Simulation summary

Task: estimate the PBEsol+D3 result for In3AlP3As in P3m1 (+1.5% uniaxial strain along [0001]).
Answer: theoretical band gap E$_{g}$ 0.38 eV

Q: What does LDA (VWN) give for tetragonal TaNb$_{2}$W$_{4}$Al in P4/mmm?
A: The theoretical band gap E$_{g}$ is 0.00 eV.

Task: estimate the PBE0@PBE result for In3GaSe2S2 in P3m1 (+3% biaxial strain in the (0001) plane, other dimensions held).
Answer: theoretical band gap E$_{g}$ 0.94 eV

Task: estimate the PBE0@PBE result for ZrI4 in P-43m.
Answer: theoretical band gap E$_{g}$ 4.39 eV

Q: What does GW (G₀W₀@PBE) give for ZrO2 in Pca21?
A: The theoretical band gap E$_{g}$ is 5.37 eV.
As measured, ZrO2 (phase not stated) has a band gap of 5.6 eV.

Q: What does vdW-DF-cx give for orthorhombic NbNi$_{3}$ in Pmmn ((010) in-plane biaxial strain of +1.2%)?
A: The theoretical band gap E$_{g}$ is 0.00 eV.

Q: What does HSE06@PBE give for cubic BaSnO$_{3}$?
A: The theoretical band gap E$_{g}$ is 2.62 eV.
Experiment gives it a band gap of 2.99 eV (cubic perovskite, single crystal, 297 K, indirect, optical transmission).

Q: What does PBEsol+D3 give for InGaN2 in P3m1 (+4.5% biaxial strain in the (0001) plane)?
A: The theoretical band gap E$_{g}$ is 0.26 eV.
Experiment gives In0.5Ga0.5N (alloy, wurtzite, P63mc) a band gap of 1.75 eV (film, 295 K, optical absorption).

Task: estimate the PBE+D3(BJ) result for orthorhombic Tl$_{2}$La$_{2}$Sb$_{2}$O in Imm2.
Answer: theoretical band gap E$_{g}$ 0.00 eV

Q: What does HSE06@PBE give for high-temperature clinoenstatite (MgSiO3) in C2/c (-0.5% biaxial strain in the (010) plane)?
A: The theoretical band gap E$_{g}$ is 6.44 eV.
Experiment gives unstrained MgSiO3 (enstatite, Pbca) a band gap of 8.8 eV (300 K, normal-incidence specular reflectance).

Q: What does LAK give for monoclinic Co$_{3}$Sn$_{3}$Si in Cm?
A: The theoretical band gap E$_{g}$ is 0.00 eV.

Task: estimate the DFT-PBEsol result for hexagonal InAlO$_{3}$ in P6$_{3}$/mmc ((0001) in-plane biaxial strain of -0.5%).
Answer: theoretical band gap E$_{g}$ 2.31 eV

Q: What does TPSS give for Hg2TeS in Ima2?
A: The theoretical band gap E$_{g}$ is 0.00 eV.

Q: What does DFT-PBE give for orthorhombic TiSnS$_{4}$ in Imma (uniaxial strain ε = -1% along [001])?
A: The theoretical band gap E$_{g}$ is 0.00 eV.

Q: What does HSE06@PBE give for MgCdAlGa3O8 in R3m?
A: The theoretical band gap E$_{g}$ is 4.15 eV.

Task: estimate the LDA (VWN) result for ferroelectric LiNbO$_{3}$ in R3c (uniaxial strain ε = -3% along [1-100]).
Answer: theoretical band gap E$_{g}$ 3.48 eV
As measured, unstrained LiNbO3 (trigonal, R3c) has a band gap of 4.0 eV.

Q: What does r2SCAN+D4 give for orthorhombic ThAu in Cmcm ((001) in-plane biaxial strain of -1.5%)?
A: The theoretical band gap E$_{g}$ is 0.00 eV.

Task: estimate the DFT (LDA) result for hexagonal Fe$_{6}$GaSb in P-6m2 (AFM stacking of FM (0001) layers).
Answer: theoretical band gap E$_{g}$ 0.00 eV

Task: estimate the DFT-HSE06 result for rhombohedral PbCdS$_{2}$ in R-3m.
Answer: theoretical band gap E$_{g}$ 1.43 eV

Task: estimate the SCAN result for trigonal GeTi$_{2}$C$_{2}$Sn in P3m1.
Answer: theoretical band gap E$_{g}$ 0.00 eV

Q: What does r2SCAN0 give for orthorhombic PbO in Pmn2$_{1}$ (using the SnO cell parameters)?
A: The theoretical band gap E$_{g}$ is 3.40 eV.
Experiment gives unstrained PbO (tetragonal, P4/nmm) a band gap of 1.9 eV (indirect).

Q: What does HSE06@PBE give for GeSiO4 in P-421m (+1.5% uniaxial strain along [001], other dimensions held)?
A: The theoretical band gap E$_{g}$ is 4.66 eV.

Q: What does DFT-r2SCAN give for trigonal MgSnN$_{2}$ in P3m1 (remark: doubtful: so small a gap may close between the k-points)?
A: The theoretical band gap E$_{g}$ is 0.04 eV.
As measured, MgSnN2 (alloy, Fm-3m) has a band gap of 2.3 eV.

Task: estimate the DFT-HSE06 result for tetragonal Ti$_{2}$CO$_{2}$ in I-4m2 (uniaxial strain ε = +3% along [100]).
Answer: theoretical band gap E$_{g}$ 1.82 eV

Task: estimate the PW91 result for cubic KF in Fm-3m.
Answer: theoretical band gap E$_{g}$ 6.03 eV
Experimentally, it has a band gap of 11.0 eV (rock-salt, approximate).

Task: estimate the DFT-HSE06 result for Al6Se7 in P21/m (+2% biaxial strain in the (100) plane, other dimensions held) (remark: doubtful: the step to a band edge, which was taken from another method's bands, may not hold here).
Answer: theoretical band gap E$_{g}$ 0.54 eV

Task: estimate the r2SCAN+D3(BJ) result for rhombohedral InGaPAs in R3m (+2.4% biaxial strain parallel to (0001), zero out-of-plane strain).
Answer: theoretical band gap E$_{g}$ 0.31 eV

Q: What does DFT-PBE give for trigonal Co$_{3}$NiSiPb in P3m1?
A: The theoretical band gap E$_{g}$ is 0.00 eV.

Task: estimate the GW (G₀W₀@PBE) result for MgO.
Answer: theoretical band gap E$_{g}$ 7.20 eV
Experimentally, MgO (Fm-3m) has a band gap of 7.7 eV (approximate).

Task: estimate the DFT (LDA) result for trigonal TiZrS$_{2}$Se$_{2}$ in P-3m1.
Answer: theoretical band gap E$_{g}$ 0.00 eV

Q: What does HSE06@PBE give for A-type La$_{2}$O$_{3}$ ((0001) in-plane biaxial strain of -3%)?
A: The theoretical band gap E$_{g}$ is 5.64 eV.
In the lab, unstrained La2O3 (P-3m1) shows a band gap of 6.0 eV (indirect, approximate).

Q: What does DFT (LDA) give for hexagonal CdS in P6$_{3}$/mmc?
A: The theoretical band gap E$_{g}$ is 0.34 eV.
Measurements on CdS (phase not stated) find a band gap of 2.42 eV (direct, bulk).